Calculated properties

Crystal  Symmetry  lab value  Method  Result
HfIr2Sc  Cmmm  -  mBEEF  average volume per atom 16.6 Å3/atom
magnesium monoxide  R3m  MgO (Fm-3m): formation enthalpy = -601.7 kJ/mol, or -3.118 eV/atom (298 K, Kubaschewski thermochemical tables)  HSE06  E_f -2.70 eV/atom